When the δ-NW(11-20) surface (P-6m2, #187) (7.1 Å film) is calculated with DFT (LDA), the DOS near E_F (about ±0.2 eV) is 0.618 states/eV per atom.
When a 2D form of MoNbS4 (Cm, #8) (1 layer) is calculated with optB88-vdW, the E_f is -1.10 eV atom⁻¹.
When AlInO3 (Cc, #9) is calculated with DFT-PBEsol, the electron effective mass is 0.37 m_0.
When the fluorite-type F2Sr(110) surface (6.0 Å film) is calculated with HSE06@PBE, the calculated direct gap E_g,dir is 7.240 eV.
When the Al3InN6Sc2(10-10) surface (P31m, #157) (14.8 Å film) is calculated with PET-OMat-S+D3(BJ) (machine-learned potential), the surface energy per unit area is 1.66 J/m².
We ran r2SCAN+D3(BJ)-ATM+SOC on the TaZr(010) surface (Cmmm, #65) (7.2 Å film) and found that its calculated energy gap is 0.00 eV.
When the Cl4H2Mg3(100) surface (I4/mmm, #139) (14.6 Å film) is calculated with DFT (LDA), the calculated energy gap is 3.67 eV.
When CPRbTi2 (P4mm, #99) is calculated with DFT-PBE, the mean atomic volume is 23.7 A^3/atom.
We ran optB88-vdW on CdP4Sb2Zn2 (P-42m, #111) and found that its mean atomic volume is 25.7 A^3/atom.
We ran DFT-PBE on the half-Heusler BiPtY(110) surface (9.5 Å film) and found that its surface energy per unit area is 0.98 J/m².
When RuSb2 (Pnnm) is measured, the volume is 21.05 Å³/atom (diffraction). When marcasite-type RuSb2 is calculated with PET-OMAD-S (machine-learned potential), the mean atomic volume is 21.0 A^3/atom.
As measured, Te2W (1T' monolayer, Pmn21) has a band gap of 0.06 eV (monolayer, film, ARPES). When a 2D form of Te2W (Pmn2_1, #31) (3 layers) is calculated with optB88-vdW, the calculated energy gap is 0.00 eV.
When the point defect Ga_Si in alpha-quartz O2Si (1 in 9) is calculated with PBE+D4 (remark: doubtful: it includes the strain energy of another functional's geometry), the substitution energy is 5.53 eV.
We ran MACE-MPA-0 (machine-learned potential) on the LaO4Ta(010) surface (Cmc2_1, #36) (22.0 Å film) and found that its surface energy per unit area is 0.69 J/m².
When the CrF2(010) surface (P2_1/c, #14) (4.6 Å film) is calculated with PBEsol+U, the maximum spin magnetic moment on a single atom is 3.731 Bohr magnetons.
When the point defect Se_Te^0 (site 1 of 2) in SSe2Te2Zn5 (Cm, #8) (30-atom cell) is calculated with HSE06@PBE, the calculated widest gap in the density of states around E_F is 1.333 eV and the calculated energy gap between occupied and unoccupied states is 1.333 eV.